With GGA-PBEsol, we obtain for AgInSe2 (AISe) [R-3m] a volume of 21.7 Å^3/atom. Measurements on AgInSe2 (I-42d) find a volume of 27.00 Å³/atom (diffraction). With r²SCAN, we obtain for κ-Co3AlC [Pm-3m] a volume of 10.0 Å^3/atom. With DFT-LDA, we obtain for InGa5N6 [P3m1] a volume of 11.7 Å^3/atom. Calculations on TaReS2Te2 [Imm2] (biaxially strained by +1.5% in the (010) plane) with GGA-PBEsol yield a volume of 22.5 Å^3/atom.